First-principles data

At the r²SCAN level, InAl2Sb3(1 0 0) surface (space group I-4m2) (d_slab = 6.7 Å) shows an E_vac − E_CBM of 4.70 eV. According to HSE06@PBE, a 2D slab of BN has an E_vac − E_CBM of 0.98 eV. According to LAK, a 2D slab of ZrSn3Se8 (space group P-3m1) (2L) has an E_vac − E_CBM of 5.60 eV. At the r²SCAN level, Pb3SSe2(0 0 1) surface (space group Immm) (d_slab = 19.6 Å) shows an E_vac − E_CBM of 4.10 eV. At the PBEsol level, a sheet of InSbSeTe2 (space group R3m) (1 layer) (remark: doubtful) shows an E_vac − E_CBM of 4.39 eV. According to r2SCAN+D3(BJ), a 2D slab of γ-InSe (space group R3m) (2L) has an E_vac − E_CBM of 4.41 eV. Measurements on InSe (layered, R3m) find an electron affinity of 4.45 eV (few layers). According to PBE0@PBE, rock-salt KCl(0 0 1) surface (space group Fm-3m) (d_slab = 9.3 Å) has an E_vac − E_CBM of 0.66 eV. When KCl (Fm-3m) is measured, the electron affinity is 0.6 eV (published photoelectric threshold minus luminescence-excitation gap). At the HSE06+D3(BJ) level, Ga5PAs4(11-20) surface (space group R3m) (d_slab = 4.0 Å) shows an E_vac − E_CBM of 3.45 eV. At the LDA level, Al5InN6(0 1 0) surface (space group C2/m) (d_slab = 13.3 Å) shows an E_vac − E_CBM of 4.24 eV. According to LDA, a 2D slab of AlIn3Se4 (space group P1) (4L) (remark: doubtful) has an E_vac − E_CBM of 4.24 eV. At the PBE level, ZnSiO3(1 0 0) surface (space group C2/m) (d_slab = 5.9 Å) shows an E_vac − E_CBM of 4.05 eV. According to LDA, ZnGePAs(11-20) surface (space group R3m) (d_slab = 3.9 Å) has an E_vac − E_CBM of 4.42 eV.